First-principles data

compound & space group & case & method & remark & result & experiment \\
\hline
Bi$_4$SSe$_3$Te$_2$ & R3m, rhombohedral & - & PET-OMAD-S+D3(BJ) (machine-learned potential) & - & mean atomic volume 27.7 A^3/atom & - \\
Al3BAs3Sb & Amm2 & -3% uniaxial strain along [001], other dimensions held & DFT-r2SCAN & - & E(ε) − E(0) 8.136 meV per atom; σ$_{uniaxial}$ (tensile > 0) -3.990 GPa & - \\
Ti4CrMoPt2 & P4/mmm & - & DFT-r2SCAN & doubtful: the cells may be in different spin or electronic states, so their differences needn't come from the stated change & mean density of states in a window of roughly ±0.2 eV centred on E$_F$ 0.673 states/eV per atom; Voigt–Reuss–Hill shear modulus 59.07 GPa; Hill-averaged Young's modulus 160.9 GPa; C11 291.4 GPa; C12 162.4 GPa; C13 128.5 GPa & - \\
VO$_2$ & Cmcm, orthorhombic & - & mBEEF & doubtful: the result may owe much to the strain of another method's geometry & near-E$_F$ spin polarization 99.99 % & - \\
Zn$_2$CoCa$_2$ & Immm, orthorhombic & - & PET-OMat-S (machine-learned potential) & - & mean atomic volume 21.7 A^3/atom & - \\
Cd4HgS4Te & Imm2 & - & DFT-r2SCAN & - & compression modulus 55 GPa & - \\
HfSiO$_4$ & F$\bar{4}$3m, cubic & - & DSH & - & computed lowest direct bandgap 9.410 eV & - \\
Al$_4$Ru$_2$PtCo & P4mm, tetragonal & lattice fixed to that of CoPtNi$_2$Al$_4$ & DFT-r2SCAN & - & computed band gap E$_g$ 0.00 eV & - \\
TaCoIr & Cmmm & - & PBEsol+DMFT & - & maximum PM-phase persistent d-shell moment 0.131 Bohr magnetons; largest instantaneous d-shell moment m$_{inst}$ 1.446 Bohr magnetons; mass enhancement factor 1.188 & - \\
In$_2$CuPSe$_2$ & I$\bar{4}$m2, tetragonal & - & SevenNet-0 (machine-learned potential) & - & ΔE$_f$ -0.38 eV/atom & - \\
TlK$_2$PO$_4$ & Imm2, orthorhombic & +1.5% (001) biaxial strain, out-of-plane dimension fixed & HSE06+BSE & - & lowest direct exciton binding energy 1.019 eV; energy of the first bright exciton 4.019 eV; refractive index at 589 nm including excitonic effects 1.924 & - \\
ZnHg$_2$Cd$_3$S$_6$ & P3m1, trigonal & - & TASK & - & directionally averaged hole effective mass (harmonic mean) 0.463 mₑ & - \\
V7Ru & I4/mmm & -3% uniaxial strain along [001] & PET-OMat-S (machine-learned potential) & - & E(ε) − E(0) 8.840 meV per atom; σ$_{uniaxial}$ (tensile > 0) -7.106 GPa & - \\
Ti$_2$HfP$_4$ & Immm, orthorhombic & - & DFT-r2SCAN & - & mean density of states in a window of roughly ±0.2 eV centred on E$_F$ 0.421 states/eV per atom & - \\
S & Pnnm, orthorhombic & (001) biaxial strain, ε = -1.5% & rev-vdW-DF2 & - & mean atomic volume 24.7 A^3/atom & unstrained S (Pnnm): volume = 26.05 Å³/atom (diffraction) \\
FeAg$_2$Se$_2$O$_6$ & R$\bar{3}$m, rhombohedral & - & OFR2 & not the ground state & mean density of states in a window of roughly ±0.4 eV centred on E$_F$ 0.117 states/eV per atom; near-E$_F$ spin polarization -89.93 %; maximum spin magnetic moment on a single atom 3.554 Bohr magnetons & - \\
SnInCu$_2$ & Pmc2$_1$, orthorhombic & - & DFT-HSE06 & doubtful & mean density of states in a window of roughly ±0.2 eV centred on E$_F$ 0.282 states/eV per atom & - \\
Pb$_3$Hg$_2$S$_4$Se & I$\bar{4}$m2, tetragonal & - & DFT-HSE06 & - & computed lowest direct bandgap 1.528 eV & - \\
TiMo$_2$Te$_6$ & C2/m, monoclinic & - & r2SCAN+rVV10 & - & mean density of states in a window of roughly ±0.2 eV centred on E$_F$ 0.340 states/eV per atom & - \\
La$_5$CaS$_8$ & I$\bar{4}$, tetragonal & - & r2SCAN+SOC & - & mean density of states in a window of roughly ±0.4 eV centred on E$_F$ 0.541 states/eV per atom & - \\
FeOI & P2/c, monoclinic & - & PBE0 & - & computed band gap E$_g$ 2.06 eV & - \\
Au$_5$Ta & P$\bar{6}$2m, hexagonal & - & PET-OMat-S (machine-learned potential) & - & min. optical phonon freq. at Γ (imag. as negative) 52.80 cm^-1 & - \\
SnFe$_5$ & C2/m, monoclinic & ferromagnetic & DFT-PBEsol & - & total magnetic moment per atom 1.91 μB per atom & - \\
C22H14N2 & P21/c & at 1.5 GPa & rVV10 & without LO-TO splitting & highest Γ-point phonon frequency 3428 cm^-1 & - \\
La4CuIn3 & P4/mmm & - & DFT-PBEsol & - & mean atomic volume 27.6 A^3/atom & - \\
Fe$_3$MnHf$_4$ & P4/mmm, tetragonal & 8 GPa & revTPSS & - & total magnetic moment per atom 0.02 μB per atom & - \\
GaAl$_3$Y$_4$O$_{12}$ & P$\bar{1}$, triclinic & - & DFT-HSE06 & - & computed lowest direct bandgap 7.378 eV & - \\
MgBaO$_2$ & P4/nmm, tetragonal & - & BEEF-vdW & - & electron effective mass 0.55 mₑ & - \\
C$_{18}$H$_4$F$_4$N$_4$Se$_4$ & P$\bar{1}$, triclinic & - & MS1 & - & directionally averaged hole effective mass (harmonic mean) 2.751 mₑ & - \\
ZnMgSi$_2$P$_4$O$_{16}$ & C2/m, monoclinic & - & DFT-PBEsol & - & ΔE$_f$ -2.33 eV/atom & - \\
Al$_4$In$_2$P$_5$Sb & P3m1, trigonal & - & PET-MAD-S 1.6 (machine-learned potential) & - & mean atomic volume 23.6 A^3/atom & - \\
Sn$_2$ZrHf$_2$Te$_{10}$ & P$\bar{3}$m1, trigonal & - & rev-vdW-DF2 & - & mean atomic volume 30.8 A^3/atom & - \\